First-principles data

When KNbS2 [P6_3/mmc, no. 194] is calculated with r2SCAN meta-GGA, the V/N is 20.2 Å³ per atom. In experiments on it, the volume is 19.65 Å³/atom (diffraction).

When PRhS [P2_13, no. 198] is calculated with r2SCAN meta-GGA, the V/N is 15.1 Å³ per atom.

We ran r2SCAN meta-GGA on HoBi2O4Br [P4/mmm] and found that its V/N is 17.3 Å³ per atom. When it is measured, the volume is 17.10 Å³/atom (diffraction).

When F6Li2Nb [P-31m, no. 162] is calculated with r2SCAN meta-GGA, the V/N is 10.8 Å³ per atom. Experimentally, it has a volume of 10.95 Å³/atom (diffraction).

We ran r2SCAN meta-GGA on Mg(OH)F (magnesium hydroxyfluoride) [Pnma, no. 62] and found that its V/N is 9.0 Å³ per atom. As measured, Mg(OH)F (Pnma) has a volume of 9.10 Å³/atom (diffraction).

We ran r2SCAN meta-GGA on Lu2O3 (lutetium oxide) [R-3c, no. 167] and found that its V/N is 13.6 Å³ per atom. In the lab, Lu2O3 (I213) shows a volume of 13.94 Å³/atom (diffraction).

When B6Ba7O18Sn [R-3, no. 148] is calculated with r2SCAN meta-GGA, the V/N is 14.9 Å³ per atom. As measured, B6Ba7O18Sn (R-3) has a volume of 14.82 Å³/atom (293 K, diffraction).

We ran r²SCAN+rVV10 on TlGdS2 [R-3m] and found that its V/N is 26.3 Å³ per atom.